| formula | space group | system | functional | remark | result | measured |
|---|---|---|---|---|---|---|
| corundum V2O3 | R-3c | (0001) surface, 9.5 Å film | rev-vdW-DF2+U | doubtful: it includes the strain energy of another functional's geometry | surface energy 2.19 J/m² | - |
| NaLiAl2O4 | C2/m | (010) surface, 7.1 Å film | GGA-PBE | - | ionization potential 5.34 eV | - |
| CdZnSe2 | Cm, No. 8 | - | HSE | - | calculated smallest direct gap 1.977 eV | CdZnSe2 (alloy, F-43m): band gap 2.1 eV (experimental value quoted from Adachi's 2009 compilation) |
| SnGe2SeTe2 | Cm, No. 8 | neutral Te-on-Ge antisite defect (Te_Ge) (site 2 of 2), relative to the pure elements, supercell of 24 atoms | MACE-MPA-0 (machine-learned potential) | - | defect formation energy 0.73 eV | - |
| HfTiSi2 | Pmn2_1, No. 31 | (100) slab, 9.2 Å slab | vdW-DF-cx | doubtful: it includes the strain energy of another functional's geometry | surface energy 2.27 J/m² | - |
| TaAsBr | R3m, No. 160 | atomically thin sheet, 2-layer-thick film | PBE+D3(BJ) | - | mean distance to the nearest neighbour 2.606 Å; height between the outermost atoms 9.765 Å; mean spacing of the layers 6.319 Å | - |
| Sn3Ge2SiN8 | C2/m | Ga substituting for Sn (6-fold site), 1 in 6 | GGA-PBEsol | - | lattice constant a 10.41 Å; lattice constant b 6.013 Å; lattice constant c 6.038 Å; mean distance from the doped site to its 6 nearest neighbours 2.061 Å; change in volume per atom -1.937 % | - |
| TiRuO4 | Cmmm, No. 65 | (010) slab, 6.6 Å slab | HSE | - | largest spin moment on one atom 0.995 μB | - |
| Mg2SiGeO6 | Cm, No. 8 | - | GGA-PBE | - | energy of formation -2.30 eV per atom | - |
| InAl3N4 | P3m1 | Cd substituting for In, 1 in 4 | PBEsol+U | - | calculated widest gap near the Fermi level 1.250 eV; calculated gap between filled and empty levels 0.000 eV | - |
| TiTaC2 | R-3m, No. 166 | (11-20) slab, 7.7 Å slab | GGA-PBEsol | - | work function 4.00 eV | - |
| rock-salt TbSe | - | - | GGA-PBEsol | - | energy of formation -1.94 eV per atom | - |